DFT results

Within PET-OMat-S+D3(BJ) (machine-learned potential), InAlS3 (R3m) (remark: without LO-TO splitting) is found to have a highest zone-center phonon frequency of 497 cm-1.

Within HSE, CaYCuGa (F-43m) (remark: without LO-TO splitting) is found to have a highest zone-center phonon frequency of 203 cm-1.

InSb-I was studied in GGA-PBEsol (remark: without LO-TO splitting), where its highest zone-center phonon frequency equals 173 cm-1. Experimentally, it has a highest zone-centre phonon of 184.8 cm⁻¹.

Ga3B2As5 (Imm2) was studied in PET-OMat-S+D3(BJ) (machine-learned potential) (remark: without LO-TO splitting), where its highest zone-center phonon frequency equals 604 cm-1.

Within GGA-PBEsol, LaZrCo2 (P4/mmm) (remark: without LO-TO splitting) is found to have a highest zone-center phonon frequency of 199 cm-1.

Ba3SrAu2O4Br2 (Cm) (in the unit cell of Ba3SrAu2O4I2) was studied in r²SCAN (remark: without LO-TO splitting), where its highest zone-center phonon frequency equals 570 cm-1.

Pd2In3 (P-3m1) (ε_[11-20] = +1%, uniaxial) was studied in PET-OMat-S (machine-learned potential) (remark: without LO-TO splitting), where its highest zone-center phonon frequency equals 171 cm-1.

KNaLi2Se2 (P4mm) was studied in PET-MAD-S 1.6 (machine-learned potential) (remark: without LO-TO splitting), where its highest zone-center phonon frequency equals 376 cm-1.

ScZr4TaSi4 (P4/m) was studied in GGA-PBEsol (remark: without LO-TO splitting), where its highest zone-center phonon frequency equals 419 cm-1.

Within r²SCAN, Ni2Ag3 (R-3m) (remark: without LO-TO splitting) is found to have a highest zone-center phonon frequency of 225 cm-1.

Within MACE-MPA-0 (machine-learned potential), BaMnGa2Ge (P4/mmm) (remark: without LO-TO splitting) is found to have a highest zone-center phonon frequency of 273 cm-1.

Within r²SCAN, Pb3S2BrCl (Cm) (remark: without LO-TO splitting) is found to have a highest zone-center phonon frequency of 239 cm-1.

NbIr3 (P6_3/mmc) (in the unit cell of WIr3) was studied in r²SCAN (remark: without LO-TO splitting), where its highest zone-center phonon frequency equals 236 cm-1.

NaO3 (P2_1) (ε_[001] = -0.5%, uniaxial) was studied in PET-OMat-S (machine-learned potential) (remark: without LO-TO splitting), where its highest zone-center phonon frequency equals 1053 cm-1.

Within HSE, Mg3VO4 (P2/c) (remark: without LO-TO splitting) is found to have a highest zone-center phonon frequency of 599 cm-1.

Within GGA-PBEsol, YSbO2F2 (P-4m2) (remark: without LO-TO splitting) is found to have a highest zone-center phonon frequency of 472 cm-1.